With PBE, we obtain for monoclinic CoPdGe<sub>2</sub> (cobalt palladium germanide) [P2<sub>1</sub>] a DOS within ~0.2 eV of E<sub>F</sub> of 0.512 states/eV per atom.
With PBE, we obtain for a neutral germanium-on-aluminum antisite in tetragonal LaAlGe (lanthanum aluminum germanide) [I4<sub>1</sub>md] (30-atom cell) a DOS within ~0.4 eV of E<sub>F</sub> of 0.370 states/eV per atom.
With PBE, we obtain for the (010) surface of Al6As2PSb3 [Cm] (18.7 Å film) (remark: doubtful: it includes the strain energy of another functional's geometry) an E<sub>surf</sub> of 0.53 J m⁻².
Calculations on the neutral oxygen vacancy (site 1 of 2) in tetragonal ordered Hf<sub>0.5</sub>Zr<sub>0.5</sub>SiO<sub>4</sub> [I-4m2] (36-atom cell) with PBE yield a mean radial displacement of the defect's first coordination shell (positive outward) of -0.209 Å and a largest atomic shift in the host crystal of 0.216 Å.
With PBE, we obtain for Ga substituting for Ti (site 1 of 2) in LaTi2TaO8 [I-4m2] (1 in 6) (remark: doubtful) a total magnetization of the cell of 0.993 Bohr magnetons.
With LAK, we obtain for the neutral silicon vacancy (next to 1 Ge and 3 Sn) in trigonal Sn<sub>3</sub>Si<sub>8</sub>Ge [P31m] (36-atom cell) a computed ε(lowest unoccupied) − ε(highest occupied) of 0.000 eV.
With rSCAN, we obtain for hexagonal In [P6<sub>3</sub>/mmc] (remark: doubtful) a DOS within ~0.2 eV of E<sub>F</sub> of 0.432 states/eV per atom and a mean magnitude of the group velocity on the Fermi surface of 11.17 10⁵ m/s.
With PBE, we obtain for orthorhombic HfSO<sub>5</sub> [Pnma] a ΔH<sub>f</sub> of -2.30 eV per atom.
With PET-OMat-S (machine-learned potential), we obtain for V6GeSi [Pm-3] an average volume per atom of 13.3 Å³ per atom.
Calculations on the neutral gallium vacancy (next to 2 As and 2 P) in orthorhombic ordered Ga<sub>0.6</sub>Al<sub>0.4</sub>P<sub>0.8</sub>As<sub>0.2</sub> [Imm2] (30-atom cell) with PBE (remark: doubtful) yield a total magnetization of the cell of 0.443 Bohr magnetons and a largest local magnetic moment (spin contribution) of 0.059 Bohr magnetons.
Calculations on the (1 0 0) face of orthorhombic VSnO<sub>4</sub> (vanadium tin oxide) [Cmmm] (9.7 Å film) with vdW-DF-C09 (remark: doubtful: it includes the strain energy of another functional's geometry) yield an E<sub>surf</sub> of 1.50 J m⁻².
Calculations on a (100) film of Sr4As2O (about 7 Å thick (on the ordered crystal's own axes), with Ca for the outermost Sr) with HSE06 (remark: doubtful: the step to a band edge, which was taken from another method's bands, may not hold here) yield a computed band gap of 0.00 eV.
Calculations on the (1 0 0) face of orthorhombic ordered Ga<sub>0.5</sub>Al<sub>0.5</sub>As [Pmn2<sub>1</sub>] (8.0 Å film) with HSE06@PBE yield a computed direct band gap of 1.804 eV.
With GFN1-xTB (tight binding), we obtain for germanium-site aluminum (site 6 of 9) in trigonal ordered Ge<sub>0.75</sub>Si<sub>0.25</sub> [P3m1] (1 in 27) a computed ε(lowest unoccupied) − ε(highest occupied) of 0.000 eV.
With PBE+D3, we obtain for orthorhombic AlInSbBi [Pmm2] a computed band gap of 0.00 eV.
Calculations on the (1 0 0) face of monoclinic ordered W<sub>0.5</sub>Mo<sub>0.5</sub>Si<sub>2</sub> [C2/m] (4.0 Å film) with PBEsol yield a vacuum work function of 4.78 eV.
In experiments on AlH3 (R-3c), the optical gap is 3.72 eV (powder, UV-vis diffuse reflectance absorption edge). Calculations on γ-AlH<sub>3</sub> with revPBE+D3(BJ) yield a computed direct band gap of 3.706 eV.
With PBE+D3(BJ), we obtain for Bi2Sb2Se3Te3 [Cm] a mean bond length at the Te site for 3-fold coordination of 3.100 Å.
Calculations on the (1 0 0) face of orthorhombic InB<sub>2</sub>Sb<sub>3</sub> [Imm2] (3.9 Å film) with PBE yield an E<sub>vac</sub> − E<sub>CBM</sub> of 3.82 eV.
Calculations on titanium-site bismuth in trigonal Sr<sub>3</sub>ZrTi<sub>2</sub>O<sub>9</sub> (strontium zirconium titanium oxide) [P-3] (1 in 6) with PBEsol yield a total magnetization of the cell of 1 Bohr magnetons and a largest local magnetic moment (spin contribution) of 0.117 Bohr magnetons.
With LDA, we obtain for zirconium-site tantalum in trigonal ZrPtS<sub>2</sub>Se<sub>2</sub> [P3m1] (1 in 4) (remark: doubtful: it includes the strain energy of another functional's geometry) a substitutional energy of 1.70 eV.
With PBE, we obtain for gallium-site tin (site 4 of 4) in rhombohedral ordered Ga<sub>0.8</sub>Al<sub>0.2</sub>P [R3m] (8.33% Sn) a computed ε(lowest unoccupied) − ε(highest occupied) of 0.000 eV.
With PBEsol, we obtain for Se substituting for C (site 1 of 3) in ZrTa5C6 [P-3m1] (1 in 24) a lattice constant a of 3.188 Å, a c-axis lattice parameter of 15.67 Å, a mean distance between the dopant and its 6 nearest neighbours of 2.500 Å and a change in average atomic volume of 2.433 %.
With PBEsol, we obtain for oxygen-site nitrogen (site 5 of 6) in monoclinic CaFe<sub>2</sub>Si<sub>4</sub>O<sub>12</sub> [C2] (1 in 24) (remark: not the ground state) a total magnetization of the cell of 15 Bohr magnetons and a largest local magnetic moment (spin contribution) of 3.805 Bohr magnetons.
With SCAN, we obtain for antimony-site silicon (site 1 of 2) in monoclinic ordered Ga<sub>0.2</sub>Al<sub>0.8</sub>As<sub>0.6</sub>Sb<sub>0.4</sub> [Cm] (1 in 6) (remark: doubtful) a total magnetization of the cell of 0.021 Bohr magnetons and a largest local magnetic moment (spin contribution) of 0.002 Bohr magnetons.
With r2SCAN, we obtain for the (10-10) face of hexagonal WN (tungsten nitride) [P6<sub>3</sub>mc] (5.1 Å film) (remark: doubtful: it includes the strain energy of another functional's geometry) an E<sub>surf</sub> of 1.15 J m⁻².
Measurements on bulk Ge2SSe (alloy, Pnma) find a band gap of 1.28 eV (optical absorption). Calculations on a sheet of Ge2SSe [Pmc21] (4 layers) with SCAN yield a computed band gap of 0.93 eV.
Calculations on bismuth-site magnesium in triclinic ordered BiSbSe<sub>0.5</sub>Te<sub>2.5</sub> [P-1] (1 in 6) with LDA yield a computed ε(lowest unoccupied) − ε(highest occupied) of 0.000 eV.
As measured, PbS (Fm-3m) has an ionisation energy of 5 eV (photoemission threshold). Calculations on the (110) surface of galena (PbS) [Fm-3m] (12.5 Å film) with PBEsol yield an ionization potential of 4.54 eV.
With PBE+D3(BJ), we obtain for the (110) surface of BaMg2Tl [Fm-3m] (10.8 Å film) (remark: doubtful) a DOS within ~0.2 eV of E<sub>F</sub> of 0.627 states/eV per atom.
With PET-OMat-S (machine-learned potential), we obtain for orthorhombic TiMnSi<sub>2</sub> (titanium manganese silicide) [Pmn2<sub>1</sub>] a ΔH<sub>f</sub> of -0.52 eV per atom.
With PBEsol, we obtain for the (1 1 0) face of cubic MgNi<sub>2</sub>Ga intermetallic [Fm-3m] (8.3 Å film) a computed band gap of 0.00 eV.